DFT results

We ran r2SCAN on the Fe-Pd-Pt compound Fe2Pd5Pt2 [C2/m] and found that its shear modulus is 63 GPa and its Young's modulus is 170 GPa.

When V(O)[0] in Sr2Sc2O5 (strontium scandium oxide) [Ima2] (O-rich) is calculated with r2SCAN, the defect formation energy is 6.55 eV.

We ran r2SCAN on Hf4Zr2SiN8 [I4/mmm] and found that its net moment is 0.00 μB/atom.

We ran HSE06 on Lu2Si2O7 [P4_12_12] and found that its theoretical band gap is 7.03 eV. In experiments on Lu2Si2O7 (C2/m), the optical gap is 7.15 eV (10 K, exciton peak in synchrotron VUV luminescence excitation).

When Tm4MgC2S2Br2 [P-3m1] is calculated with r2SCAN+rVV10, the volume is 19.8 Å³/atom.

When the (10-2) surface of Ca3(AsO4)2 [C2/c] is calculated with r2SCAN, the surface energy is 0.74 J/m2.

We ran r2SCAN on CsAgTe (cesium silver telluride) [P4/nmm] and found that its energy of formation is -0.74 eV/atom.

We ran r2SCAN+rVV10 on the (101) surface of Sr-Pt-In compound Sr2Pt2In [C2/c] and found that its surface energy is 0.94 J/m2.

When CsMg4Ga5Te12 (cesium magnesium gallium telluride) [P1] is calculated with derived from HSE06, and from the study of doping limits (r2SCAN, against HSE06's band edges), the span between the two doping limits is 0.48 eV.

When the (10-11) surface of Hf2Zr6N (hafnium zirconium nitride) [P-3m1] is calculated with r2SCAN, the work function is 3.71 eV.

When AgCu2O4 (silver copper oxide) [P2_1/c] is calculated with r2SCAN, the shear modulus is 24 GPa and the Young's modulus is 65 GPa.

When TiNbCN [P4/mmm] is calculated with r2SCAN, the net moment is 0.00 μB/atom.

We ran r2SCAN on the Ni-Ru-Al compound Ni3Ru2Al6 [Immm] and found that its energy of formation is -0.70 eV/atom.

We ran r2SCAN+U on TiSn2O4 (titanium tin oxide) [P4_2/mbc] and found that its mean surface energy of the equilibrium shape is 0.37 J/m², its share of the equilibrium shape on its main form of face is 47 %, its flatness of the equilibrium shape is 1, its elongation of the equilibrium shape is 2.84, its sphericity of the equilibrium shape is 0.82 and its formation energy of a 5 nm particle is -2.184 eV per atom.

When ScSb3Te6 [R-3m] is calculated with r2SCAN+rVV10, the energy of formation is -0.45 eV/atom.

We ran r2SCAN on NaY3N3 (sodium yttrium nitride) [P4/mmm] (remark: the magnetic order is undecided) and found that its largest atomic moment is 0.05 μB, its magnetisation is 0.07 T and its size of the spin polarisation at Fermi level is 15 %.

When Sc15VRu8OsPt7 [R3m] is calculated with r2SCAN, the bulk modulus is 163 GPa.

We ran rev-vdW-DF2 on Bi2Se3 (bismuth selenide) [P-3c1] and found that its volume is 30.5 Å³/atom. Measurements on Bi2Se3 (R-3m) find a volume of 28.38 Å³/atom (diffraction).

When Cs2PbHf2O6 (cesium lead hafnium oxide) [I4/mmm] is calculated with r2SCAN, the mean surface energy of the equilibrium shape is 0.21 J/m², the share of the equilibrium shape on its main form of face is 74 %, the flatness of the equilibrium shape is 5.07, the elongation of the equilibrium shape is 1, the sphericity of the equilibrium shape is 0.60 and the formation energy of a 5 nm particle is -2.611 eV per atom.

When YNi15Sb4 [P4/m] is calculated with r2SCAN, the bulk modulus is 174 GPa.

When AcMg3Sb3 (actinium magnesium antimonide) [R-3] is calculated with HSE06, the theoretical band gap is 1.36 eV.

When the (0001) surface of KSb3O8 [P-3m1] (slab: large) is calculated with the study of adsorption in HSE06+D4 (starting from r2SCAN's structures), the adsorption energy of OH by HSE06+D4 is 2.34 eV.

When Cd5Al4S11 [C2] is calculated with r2SCAN+rVV10, the density is 3.70 g/cm³ and the cohesive energy is 3.77 eV/atom.

We ran r2SCAN+rVV10, averaged at 300 K on NaNbO3 [R3c] and found that its mean hole mass is 3.96 mₑ.